Computed values

r²SCAN+SOC gives GaZnZrHf (space group #22) a volume of 18.1 Å³ per atom.
SevenNet-0 (machine-learned potential) gives 6H-silicon carbide (space group #186) ((112̄0) plane strained biaxially by +2%) a volume of 10.8 Å³ per atom. Measurements on unstrained SiC (6-layer polytype, P63mc) find a volume of 10.36 Å³/atom (diffraction).
r²SCAN gives sanmartinite (zinc tungstate) (remark: without LO-TO splitting) a highest zone-center phonon of 901 cm⁻¹. When it is measured, the highest zone-centre phonon is 906.9 cm⁻¹ (Raman scattering).
PBEsol gives ZrPt2O6 (space group P-31m) an elastic constant C33 of 209.6 GPa, an elastic constant C44 of 127.9 GPa, a Poisson's ratio (Hill average) of 0.323, a longitudinal speed of sound in a polycrystal of 6.012 km/s, a transverse speed of sound in a polycrystal of 3.077 km/s and an elastic Debye temperature of 456.0 K.